LiMgAs (space group F-43m)
functional: HSE06 hybrid DFT
calculated least direct gap: 2.50 eV
calculated band gap with spin-orbit coupling: 1.85 eV

SnS2 (space group Fd-3m, #227)
functional: GW (G0W0@r2SCAN)
calculated least direct gap: 2.43 eV
quasiparticle weight at valence top: 0.75
quasiparticle weight at conduction bottom: 0.79
calculated band gap with spin-orbit coupling: 2.31 eV
calculated least direct gap with spin-orbit coupling: 2.42 eV
expt.: SnS2 (CdI2 type, P-3m1): smallest direct gap 2.88 eV (single crystal, forbidden direct transitions, optical absorption); SnS2 (P-3m1): band gap 2.14 eV (300 K, optical absorption)

PbSn2Br6 (space group R-3m)
functional: HSE06 hybrid DFT
calculated least direct gap: 2.88 eV
calculated band gap with spin-orbit coupling: 2.47 eV
calculated least direct gap with spin-orbit coupling: 2.63 eV

AgPbCdO4 (space group Imma, #74)
functional: HSE06 hybrid DFT
calculated least direct gap: 0.82 eV

Na2Sn(OH)6 (space group R-3, #148)
functional: HSE06 hybrid DFT
calculated least direct gap: 5.62 eV
calculated band gap with spin-orbit coupling: 5.45 eV
calculated least direct gap with spin-orbit coupling: 5.60 eV

RbLiZrBr6 (space group P-31c)
functional: HSE06 hybrid DFT
calculated least direct gap: 4.11 eV
calculated band gap with spin-orbit coupling: 3.93 eV
calculated least direct gap with spin-orbit coupling: 3.93 eV

La3Mn2N5 (space group Immm, #71)
functional: HSE06 hybrid DFT
calculated least direct gap: 0.56 eV

CdMnBr4 (space group R-3m, #166)
functional: HSE06 hybrid DFT
calculated least direct gap: 3.91 eV

Ba3ScBi3 (space group Cmce, #64)
functional: HSE06 hybrid DFT
calculated least direct gap: 1.24 eV
calculated band gap with spin-orbit coupling: 0.91 eV
calculated least direct gap with spin-orbit coupling: 0.91 eV

LaInS3 (space group P21/m, #11)
functional: r2SCAN meta-GGA
calculated least direct gap: 1.87 eV

C18H13AuFP (space group P-1, #2)
functional: r2SCAN+rVV10
calculated least direct gap: 3.14 eV
calculated band gap with spin-orbit coupling: 3.00 eV

Rb2BaMo2O8 (space group R-3m)
functional: GW (G0W0@r2SCAN)
calculated least direct gap: 7.48 eV
quasiparticle weight at valence top: 0.76
quasiparticle weight at conduction bottom: 0.81
calculated band gap with spin-orbit coupling: 7.37 eV
calculated least direct gap with spin-orbit coupling: 7.47 eV
expt.: optical gap 4.4 eV (UV/Vis-NIR absorption edge)

CsLi2BiI6 (space group R-3, #148)
functional: HSE06 hybrid DFT
calculated least direct gap: 3.78 eV
calculated band gap with spin-orbit coupling: 2.52 eV
calculated least direct gap with spin-orbit coupling: 2.62 eV

C7H9CuNO7P2 (space group P-1)
functional: r2SCAN+rVV10
calculated least direct gap: 1.76 eV

OsICl6 (space group C2/m, #12)
functional: HSE06 hybrid DFT
calculated least direct gap: 1.29 eV

Ba3Yb2O5Te (space group P4/mmm, #123)
functional: HSE06 hybrid DFT
calculated least direct gap: 3.01 eV